{"compound": "(100) N7 Sc5 Y2 surface", "space_group": "#12", "system": "10.2 Å film", "method": "HISS+SOC", "calculated band gap [eV]": 2.00}
{"compound": "Ir8 Mg1", "system": "(110) slab, about 12 Å thick ({100} on the underlying cubic axes), with Co for the outermost Ir", "method": "PBEsol+DMFT", "calculated band gap [eV]": 0.00}
{"compound": "Mg1 Ti1 Zn2", "system": "(110) slab, about 9 Å thick, with Cd for the outermost Mg", "method": "HSE06", "calculated band gap [eV]": 0.00}
{"compound": "Y4ScCu5", "space_group": "P4/mmm", "method": "HSE12s", "calculated band gap [eV]": 0.00}
{"compound": "(110) Al1 Cr4 surface", "space_group": "#87", "system": "18.1 Å film", "method": "HSE06", "calculated band gap [eV]": 0.00}
{"compound": "(010) Al4 Cu1 Pd1 Y2 surface", "space_group": "#38", "system": "4.2 Å film", "method": "HSE06", "calculated band gap [eV]": 0.00}
{"compound": "Fe6MnCo2", "space_group": "R-3", "method": "HSE06", "calculated band gap [eV]": 0.00}
{"compound": "Zr2BTe", "space_group": "P63/mmc", "method": "LDA", "calculated band gap [eV]": 0.00}
{"compound": "Ca2LaInSe4", "space_group": "P2/m", "method": "WC", "calculated band gap [eV]": 0.00}
{"compound": "(110) Be1 Te2 Zn1 surface", "space_group": "#122", "system": "8.3 Å film", "method": "r2SCAN", "calculated band gap [eV]": 2.41}
{"compound": "(111) C1 Sc6 Si2 surface", "space_group": "#225", "system": "10.0 Å film", "method": "HSE12s", "calculated band gap [eV]": 0.00}
{"compound": "Hg4 Mg1 S2 Se2 Te1", "space_group": "#5", "method": "MS1", "calculated band gap [eV]": 0.00}
{"compound": "SbPTe3", "space_group": "C2/m", "method": "HSE06+D3(BJ)", "remark": "doubtful", "calculated band gap [eV]": 0.22}
{"compound": "(010) Fe3 Ni1 Pt2 surface", "space_group": "#12", "system": "7.9 Å film", "method": "PBEsol", "calculated band gap [eV]": 0.00}
{"compound": "Sr2ZnPAs", "space_group": "P21/m", "system": "(100) surface, 21.1 Å film", "method": "HISS", "calculated band gap [eV]": 1.38}
{"compound": "Br6 Hg2 Na1 Rb1", "space_group": "#148", "method": "PBEsol", "calculated band gap [eV]": 2.17}
{"compound": "Hf1 O1 Ti2", "space_group": "#65", "method": "HSE06", "calculated band gap [eV]": 0.00}
{"compound": "NdRh2P2", "space_group": "P4/nmm", "method": "mBEEF", "remark": "doubtful: the cell isn't fully relaxed", "calculated band gap [eV]": 0.00}
{"compound": "(100) Bi1 Ga2 Sn2 surface", "space_group": "#139", "system": "7.7 Å film", "method": "WC", "calculated band gap [eV]": 0.00}
{"compound": "(001) Pd1 Ru5 Zr6 surface", "space_group": "#71", "system": "6.9 Å film", "method": "PBEsol", "calculated band gap [eV]": 0.00}
{"compound": "(110) Ir1 Sr2 surface", "space_group": "#225", "system": "7.6 Å film", "method": "HSE06", "calculated band gap [eV]": 0.00}
{"compound": "CaNiGa2", "space_group": "Cmcm", "method": "r2SCAN+rVV10", "calculated band gap [eV]": 0.00}
{"compound": "Cd1 S2 Te3 Zn4", "space_group": "#8", "method": "WC", "calculated band gap [eV]": 0.95}
{"compound": "tetragonal yttrium niobate", "space_group": "#88", "method": "r2SCAN", "calculated band gap [eV]": 4.33, "measured": "YNbO4 (monoclinic fergusonite, C2/c): band gap = 4.55 eV (powder, UV-vis diffuse reflectance)"}